How well do first-principles methods describe LiI (Fm-3m)?

Lattice constant a
- expt.: 6 Å (rock salt, X-ray diffraction)
- calculated, PBE+D3: 5.862 Å
- calculated, r2SCAN: 5.995 Å
- calculated, r2SCANh: 6.019 Å
- calculated, AM05: 5.977 Å
- calculated, MS2: 5.956 Å
- calculated, LDA: 5.807 Å
- calculated, optB86b-vdW: 5.957 Å
- calculated, PBEsol: 5.902 Å
- calculated, HSE06: 5.984 Å
- calculated, PBE0: 5.999 Å
- calculated, r2SCAN0: 6.006 Å
- calculated, PBE: 6.018 Å
- calculated, HSEsol: 5.928 Å
- calculated, LAK: 6.106 Å

Transverse speed of sound
- expt.: 1.609 km/s (NaCl structure, polycrystal, derived from elastic constants and density, VRH average)
- calculated, r2SCAN: 1.835 km/s
- calculated, LDA: 1.942 km/s
- calculated, PBEsol: 1.866 km/s
- calculated, MACE-MPA-0 (machine-learned potential): 1.74 km/s
- calculated, PBE+D3(BJ): 1.967 km/s
- calculated, PET-MAD-S 1.6 (machine-learned potential): 1.907 km/s
- calculated, PBE: 1.748 km/s
- calculated, PET-OMAD-S (machine-learned potential): 1.859 km/s
- calculated, r2SCAN+rVV10: 1.91 km/s
- calculated, SCAN: 1.876 km/s

Formation energy
- expt.: -64.6 kcal/mol, or -1.4 eV/atom (formation enthalpy, NaCl type, 298 K)
- expt.: -270.3 kJ/mol, or -1.401 eV/atom (formation enthalpy, cubic, 298 K)
- expt.: -64.8 kcal/mol, or -1.41 eV/atom (formation enthalpy, single crystal, 298 K)
- calculated, vdW-DF2: -1.303 eV/atom
- calculated, optB86b-vdW: -1.252 eV/atom
- calculated, PBE0: -1.342 eV/atom
- calculated, B3LYP: -1.379 eV/atom
- calculated, vdW-DF3-opt2: -1.247 eV/atom
- calculated, revPBE+D3: -1.273 eV/atom
- calculated, rVV10: -1.237 eV/atom
- calculated, RPBE: -1.154 eV/atom
- calculated, PBE: -1.301 eV/atom
- calculated, PBEsol: -1.392 eV/atom
- calculated, BEEF-vdW: -1.216 eV/atom
- calculated, LDA: -1.247 eV/atom
- calculated, r2SCAN: -1.37 eV/atom
- calculated, MS-PBEl: -1.255 eV/atom

Volume
- expt.: 27.00 Å³/atom (diffraction)
- calculated, r2SCAN: 27.25 Å³/atom
- calculated, PET-OMat-S (machine-learned potential): 27.22 Å³/atom
- calculated, revPBE+D3(BJ): 24.76 Å³/atom
- calculated, PBEsol: 25.7 Å³/atom
- calculated, PBE0: 26.99 Å³/atom
- calculated, MACE-MPA-0 (machine-learned potential): 27.7 Å³/atom
- calculated, vdW-DF-cx: 26.23 Å³/atom
- calculated, PBEsol+D3: 25.3 Å³/atom
- calculated, LAK: 28.46 Å³/atom
- calculated, SevenNet-l3i5 (machine-learned potential): 27.28 Å³/atom
- calculated, revPBE: 28.75 Å³/atom
- calculated, PBE: 27.27 Å³/atom
- calculated, HSE06: 27.04 Å³/atom
- calculated, LDA: 24.48 Å³/atom

Electronic dielectric constant
- expt.: 3.8 (tabulated)
- expt.: 3.89 (low temperature)
- expt.: 3.82 (square of refractive index, labelled sodium D line)
- calculated, RPBE: 3.9
- calculated, PBE0: 3.85
- calculated, PBE: 4.128
- calculated, LDA: 4.491
- calculated, r2SCAN shifted to the HSE06 gap+SOC: 4.1
- calculated, PBEsol: 4.345
- calculated, HSE06: 3.87
- calculated, r2SCAN: 3.81
- calculated, r2SCAN+rVV10: 3.87
- calculated, BLYP: 3.79
- calculated, revPBE: 3.93
- calculated, r2SCAN+rVV10 with independent particles and G0W0's gap, on the r2SCAN+rVV10 structure: 3.72
- calculated, r2SCAN+rVV10 shifted to the HSE06 gap: 4.11
- calculated, r2SCANh: 3.74

Poisson's ratio
- expt.: 0.262 (NaCl structure, polycrystal, 298 K, Voigt-Reuss-Hill average of single-crystal constants, from single-crystal elastic constants)
- calculated, PBE: 0.24
- calculated, BLYP: 0.288
- calculated, vdW-DF3-opt2: 0.225
- calculated, r2SCAN+D3: 0.222
- calculated, PBEsol: 0.228
- calculated, PBE+D3: 0.217
- calculated, RPBE: 0.253
- calculated, r2SCAN: 0.229
- calculated, PET-MAD-S 1.6 (machine-learned potential): 0.211
- calculated, B3LYP: 0.275
- calculated, PBE0: 0.234
- calculated, HSE06: 0.234
- calculated, LDA: 0.229
- calculated, r2SCAN0: 0.229